Calculated properties

| compound | space group | case | functional | remark | result | measured |
|---|---|---|---|---|---|---|
| Ga4PAsSb2 | P3m1 | - | PBEsol | - | isotropic shear modulus μ (Hill approximation) 34.25 GPa; E_VRH 86.41 GPa; C11 107.9 GPa; C12 41.70 GPa; C13 27.23 GPa; C33 135.8 GPa | - |
| GaAlN2 | P3m1 | -2.4% biaxial strain in the (11-20) plane, other dimensions held | PBEsol | - | theoretical smallest direct gap 2.941 eV | - |
| orthorhombic Ag2CuAl | Pmm2 | - | SevenNet-l3i5 (machine-learned potential) | - | heat of formation -0.06 eV per atom | - |
| orthorhombic Si3GeSn2 | Imm2 | - | PBE+D3(BJ) | doubtful: the gap is so narrow that the bands may be inverted | effective mass of electrons 0.16 m0 | - |
| trigonal ordered CaS0.5Se0.5 | P3m1 | on the lattice of Cd2SSe | HSE06@PBE | - | theoretical smallest direct gap 4.642 eV | - |
| LaRhSi3 | I4mm | - | optB88-vdW | - | electronic DOS in a window of about ±0.2 eV centered on the Fermi energy 0.364 states/eV per atom | - |
| monoclinic Hf8C3N3 | C2/m | - | LAK | - | electronic DOS in a window of about ±0.4 eV centered on the Fermi energy 0.413 states/eV per atom | - |
| O'3-NaNiO2 | C2/m | -3.6% biaxial strain in the (001) plane, other dimensions held | LDA | - | electronic DOS in a window of about ±0.2 eV centered on the Fermi energy 0.306 states/eV per atom; ⟨vF⟩ 1.424 10⁵ m/s; near-EF spin polarization 79.89 %; maximum local spin moment 0.691 μB | unstrained NaNiO2 (monoclinic Jahn-Teller distorted layered structure, C2/m): ordered moment = 1 μB (powder, for Ni, neutron diffraction) |
| SrNiSe2O6 | C2/c | - | r2SCAN | - | theoretical band gap on the k-point mesh, which may exceed the true gap (0 if below 0.1 eV) 1.17 eV | - |
| zinc-blende Si0.5Ge0.5 | - | +5.4% shear strain between [110] and [001] | r2SCAN | - | strain energy per atom 14.93 meV/atom; shear stress component 4.153 GPa | - |
| BZrN2Cl | I-4m2 | - | HSEsol | - | theoretical smallest direct gap 4.062 eV | - |
| CaCdZnSe3 | P3m1 | - | GW (G0W0 from PBEsol) | - | theoretical smallest direct gap 1.761 eV | - |